Formula, Symmetry, Method, Result, experiment
Y2Si2O(P2O7)3, R-3c, "r2SCAN, of the electrons alone, at long wavelengths", refraction index 1.545; optical anisotropy Δn 0.012, -
BaPd2Al5, Immm, GGA-PBEsol, volume per atom 19.4 Å3/atom, -
PtSnF6, R-3, r2SCAN+rVV10, formation enthalpy -1.89 eV atom⁻¹, -
ThSe2, Fm-3m, r²SCAN, volume per atom 28.4 Å3/atom, ThSe2 (Pnma): volume 25.41 Å³/atom (diffraction)